Calculated properties

At the DFT-r2SCAN level, the double perovskite CoCa2TeO6(010) surface (slab thickness = 8.4 Å) shows an E_vac − E_VBM of 5.46 eV.

At the DFT-HSE06 level, Nb3W3PtAl in R3 shows a calculated VBM–CBM gap of 0.00 eV.

According to DFT (LDA), zinc-blende MnTe has a magnetic moment of 2.45 μ_B/atom.

According to DFT-PBEsol, the ordered PbS0.5Se0.5(110) surface in #141 (slab thickness = 4.2 Å) has an E_vac − E_VBM of 4.83 eV.

According to WC, V2KCsN4 in #119 has an average volume per atom of 17.6 Å3/atom.

At the DFT (LDA) level, the (100) surface of BaIr2As2 in I4/mmm (8.1 Å film) (remark: doubtful: it includes the strain energy of another functional's geometry) shows an E_surf of 1.07 J m⁻².

At the MACE-MPA-0 (machine-learned potential) level, the Zn2Hg2MgSe5(100) surface in #119 (slab thickness = 6.2 Å) shows an E_surf of 0.27 J m⁻².

According to DFT-PBEsol, the Mo2ZrB4(010) surface in #71 (slab thickness = 8.2 Å) has a DOS near E_F (about ±0.2 eV) of 0.484 states/eV per atom.

At the r2SCAN+rVV10 level, Ba3Mn3Zn3Se8S in C2/m (close pair) (remark: not the ground state; doubtful: it includes the strain energy of another functional's geometry) shows a defect–defect interaction energy (negative if attractive) of -0.008 eV.

At the DFT-r2SCAN level, Pt4Pd4Si in #8 shows a ρ of 15.42 g cm⁻³, an average nearest-neighbor distance ⟨d_NN⟩ of 2.672 Å, a lattice parameter a of 11.60 Å, a b lattice parameter of 3.937 Å, a length of lattice vector c of 8.210 Å and a lattice parameter β (conventional cell) of 134.9 °.

According to PET-OMat-S (machine-learned potential), the (100) surface of BaSc2As2 in I4/mmm (4.4 Å film) has an E_surf of 0.68 J m⁻².

As measured, undoped CuCNS (P63mc) has a band gap of 3.6 eV. At the DFT-r2SCAN level, a palladium-on-copper substitution in beta-CuCNS in #186 (substitution level 1/8) (remark: doubtful: the moment doesn't fit the electron count, so bands are partly filled on this k-mesh) shows a calculated largest energy gap near the Fermi level of 1.921 eV and a calculated occupied-unoccupied gap of 0.000 eV.

According to DFT-r2SCAN, an iridium-on-ruthenium substitution (site 2 of 3) in Ga4CoRu3La2 in #21 (substitution level 1/9) has a lattice parameter a of 6.197 Å, a b lattice parameter of 6.203 Å, a length of lattice vector c of 9.587 Å, an average nearest-neighbor distance at the 4-coordinate dopant site of 2.482 Å and a relative change in mean atomic volume of 0.056 %.

At the DFT-r2SCAN level, the Sc3Y2(110) surface in #139 (slab thickness = 4.8 Å) shows a DOS near E_F (about ±0.2 eV) of 2.936 states/eV per atom.

At the revTPSS level, SnCdPb2Se4 in #160 shows a direction-averaged hole mass m_h (harmonic mean) of 0.254 mₑ.

According to HISS, a neutral magnesium antisite on the palladium site in PdMg4Ba in #51 (24 atoms per supercell) has a DOS near E_F (about ±0.4 eV) of 0.525 states/eV per atom.

At the DFT (LDA) level, AlAg in #176 (remark: doubtful) shows a DOS near E_F (about ±0.4 eV) of 0.199 states/eV per atom.

According to DFT-HSE06, a cadmium-on-titanium substitution (6-fold site) in eta-carbide-type Cu2Ti4O (substitution level 1/16) has a DOS near E_F (about ±0.4 eV) of 0.394 states/eV per atom, a spin polarisation in the vicinity of the Fermi level of -5.39 %, a net spin magnetic moment per cell of 9.781 Bohr magnetons and a maximum local spin moment of 0.471 Bohr magnetons.

According to DFT-HSE06, a neutral strontium vacancy defect in RuSrGe3 in #194 (30-atom simulation cell, with respect to the elemental phases) (remark: doubtful: it includes the strain energy of another functional's geometry) has a formation energy E_f of 3.14 eV.

At the r2SCAN+rVV10 level, MoWSi6C8 in Amm2 (remark: doubtful: it includes the strain energy of another functional's geometry) shows an enthalpy of mixing ΔH_mix from the Fmm2 end members MoSi3C4 and WSi3C4 of 25.49 meV atom⁻¹.

At the r2SCAN+D3(BJ)-ATM level, the Ga4V2Sc(101) surface in #139 (slab thickness = 16.0 Å) shows a DOS near E_F (about ±0.2 eV) of 0.637 states/eV per atom.

According to DFT-PBEsol, the stannite CdCu2SiTe4(100) surface (slab thickness = 9.1 Å) has an average nearest-neighbor distance ⟨d_NN⟩ of 2.510 Å, a slab thickness d between the centres of the outermost atoms of 9.348 Å and a shortest interatomic distance of 2.411 Å.

According to r2SCAN+D3(BJ), a neutral titanium antisite on the arsenic site in TiBaAs2O8 in #147 (36-atom simulation cell, with respect to the elemental phases) (remark: doubtful: the cell isn't fully relaxed) has a formation energy E_f of -2.72 eV.

According to PET-MAD-S 1.6 (machine-learned potential), Sc5Au4In in P4/mmm (remark: without LO-TO splitting) has a highest phonon wavenumber at q = 0 (without LO–TO splitting) of 240 cm⁻¹.

At the optPBE-vdW level, a silicon-on-germanium substitution in Cu2GeS3 in #44 (substitution level 1/5) (remark: doubtful: it includes the strain energy of another functional's geometry) shows a substitution energy E_sub of -0.69 eV.

According to DFT (LDA), the (100) surface of Rb2CaSn2Se4 in C2/m (7.7 Å film) (remark: doubtful: it includes the strain energy of another functional's geometry) has an E_surf of 0.27 J m⁻².

According to optB88-vdW, Sn2Ag3Cu3Sb2 in #6 (remark: doubtful) has a DOS near E_F (about ±0.4 eV) of 0.386 states/eV per atom.

According to SG4, BaSn2Te3 in P-1 has a calculated VBM–CBM gap of 0.67 eV.

According to DFT-r2SCAN, Ag3TeS3 in #11 has a lattice parameter a of 8.083 Å, a b lattice parameter of 4.871 Å, a length of lattice vector c of 8.353 Å, a ρ of 5.583 g cm⁻³, an average nearest-neighbor distance ⟨d_NN⟩ of 2.503 Å and a lattice parameter β (conventional cell) of 98.09 °.

According to MACE-MPA-0 (machine-learned potential), a neutral ytterbium vacancy defect in cubic Laves phase Fe2Yb (Yb-rich case, periodic cell with 24 atoms) has a formation energy E_f of 1.43 eV.

At the r2SCAN+rVV10 level, Au substituting for Mg in MgBi2O6 in P42/mnm (1 in 4) shows a substitution energy E_sub of 7.15 eV.

At the optPBE-vdW level, the ordered Cd0.2Zn0.8O(100) surface in #82 (slab thickness = 7.3 Å) shows an E_vac − E_VBM of 6.13 eV.